DFT results

Task: estimate the r2SCAN result for the (11-20) surface of HfZrCO [R3m] (thickness t = 4.9 Å).
Answer: calculated energy gap 0.0 eV

Task: estimate the MACE-MPA-0 (machine-learned potential) result for the (101) surface of dinickel boride [I4/mcm] (thickness t = 6.5 Å).
Answer: surface energy σ 2.7 J/m²

Measurements on PbSe (Fm-3m) find an electron affinity of 4.2 eV.
Q: What does RPBE give for the (001) surface of rock-salt lead(II) selenide (thickness t = 15.2 Å)?
A: The EA is 3.5 eV.

Q: What does PBE give for Pd substituting for Pt in Pt2Al3 [P-3m1] (1 in 12)?
A: The DOS within ~0.4 eV of EF is 0.196 states/eV per atom.

When bulk MgTe (β, wurtzite, P63mc) is measured, the band gap is 3.49 eV (direct).
Q: What does r2SCAN give for the (11-20) surface of wurtzite magnesium telluride [P6_3mc] (thickness t = 20.5 Å)?
A: The calculated direct band gap is 3.263 eV.

As measured, bulk InSe (ε and β) has a band gap of 1.25 eV (298 K, direct, approximate).
Task: estimate the HSE06@PBE result for the (001) surface of indium monoselenide [Pnnm] (thickness t = 8.3 Å) (remark: doubtful).
Answer: calculated energy gap 1.8 eV

Q: What does PBEsol give for a (100) film of W2MoSi6 (about 12 Å thick ({112} on the underlying tetragonal axes))?
A: The lattice parameter a is 4.522 Å, the cell length b is 4.530 Å, the mean nearest-neighbour distance is 2.499 Å and the z_max − z_min of the atomic positions is 11.25 Å.

Task: estimate the LDA+SOC result for Y3SeS2 [Immm].
Answer: DOS within ~0.4 eV of EF 0.441 states/eV per atom

Task: estimate the r2SCAN result for a C-for-B substitution (CB) in yttrium hexaboride [Pm-3m] (16.7% C doping).
Answer: DOS within ~0.4 eV of EF 0.227 states/eV per atom

Task: estimate the PBE result for ordered Na0.5Li0.5Se [P3m1].
Answer: volume 23 Å³/atom

Q: What does PET-MAD-S 1.6+D3(BJ) (machine-learned potential) give for In5GaSe6 [Cm]?
A: The lowest Γ-point phonon frequency excluding acoustic modes (imaginary reported as negative) is 38.59 cm^-1.

Task: estimate the PBE0@PBE result for Na2Sb2TeSe3 [Pm].
Answer: calculated energy gap 1.8 eV

Task: estimate the PBEsol result for the (111) surface of antifluorite lithium sulphide (thickness t = 6.6 Å).
Answer: EA 1.2 eV

Task: estimate the PBE+D3(BJ) result for a two-dimensional structure of FeVS2Te2 [Cm] (1 monolayer).
Answer: calculated energy gap 0.0 eV

Q: What does HSE06 give for a W-for-Nb substitution (WNb) in potassium niobium oxide [Amm2] (25% W-doped, under -1% (100) epitaxial strain) (remark: doubtful)?
A: The net spin magnetisation per cell is 0.494 μ_B and the largest local magnetic moment (spin contribution) is 0.168 μ_B.

In the lab, Pb2SO5 (C2/m) shows a formation enthalpy of -1182 kJ/mol (298 K).
Q: What does PW91 give for Pb2SO5 [C2/m]?
A: The enthalpy of formation is -1.3 eV/atom.

Task: estimate the LDA result for Rh2As [Fm-3m].
Answer: DOS within ~0.4 eV of EF 0.375 states/eV per atom

Q: What does PET-MAD-S 1.6 (machine-learned potential) give for Ba3CdGe4Si [Cm]?
A: The polycrystalline shear modulus in the Voigt-Reuss-Hill approximation is 25.68 GPa, the modulus of elasticity (Hill average) is 64.37 GPa and the maximum zone-centre vibrational frequency of the computational cell is 272.5 cm^-1.

Task: estimate the rSCAN result for L12 FeNi3 [Pm-3m] (remark: doubtful: it includes the strain energy of another functional's geometry).
Answer: enthalpy of formation -0.1 eV/atom

Q: What does PBEsol give for the (110) surface of fcc copper (thickness t = 6.3 Å) (remark: doubtful)?
A: The DOS within ~0.2 eV of EF is 0.351 states/eV per atom.

Q: What does MACE-MPA-0 (machine-learned potential) give for In3NPAs [P3m1] (remark: without LO-TO splitting)?
A: The maximum zone-center phonon frequency (no LO-TO splitting) is 501 cm^-1.

Q: What does PBEsol give for MgZn2Cd2O5 [Cm]?
A: The volume is 13 Å³/atom.

Q: What does r2SCAN give for the (0001) surface of alpha-quartz SiO2 [P3221] (7.3 Å film)?
A: The mean nearest-neighbour distance is 1.577 Å, the vertical distance between the film's topmost and bottommost nuclei is 6.477 Å and the min. internuclear distance is 1.513 Å.

Q: What does PBE give for the (110) surface of Hf3CN2 [I4/mmm] (thickness t = 4.6 Å)?
A: The calculated energy gap is 0.0 eV.

Q: What does PBEsol give for a C-for-N substitution (CN) in dicalcium nitride [R-3m] (25% C doping)?
A: The DOS within ~0.4 eV of EF is 0.400 states/eV per atom.

Task: estimate the LDA result for Mg5ZnCdSe7 [Imm2].
Answer: volume 20 Å³/atom

Task: estimate the PBE result for Ba2Sr2HfZr3O12 [P4mm] (remark: doubtful: it includes the strain energy of another functional's geometry).
Answer: enthalpy of formation -3.5 eV/atom

Task: estimate the PBE result for Al substituting for Si in willemite-II Si3N4 [I-43d] (1 in 12).
Answer: net spin magnetisation per cell 1 μ_B and largest local magnetic moment (spin contribution) 0.065 μ_B

Q: What does PBEsol give for titanium monoselenide [P6_3/mmc]?
A: The DOS within ~0.2 eV of EF is 0.558 states/eV per atom.

Experimentally, Sb2Se2Te (R3m) has a volume of 28.79 Å³/atom (diffraction).
Task: estimate the PBE+D3 result for Sb2Se2Te [R-3m].
Answer: volume 29 Å³/atom

Task: estimate the PBEsol result for neutral Li at an interstitial site (Li_i) in rock-salt yttrium antimonide (32 atoms per supercell).
Answer: DOS within ~0.4 eV of EF 0.183 states/eV per atom

Experiment gives MgF2 (P42/mnm) a band gap of 12.0 eV.
Q: What does PBE give for magnesium fluoride [Pa-3]?
A: The calculated energy gap is 7.2 eV.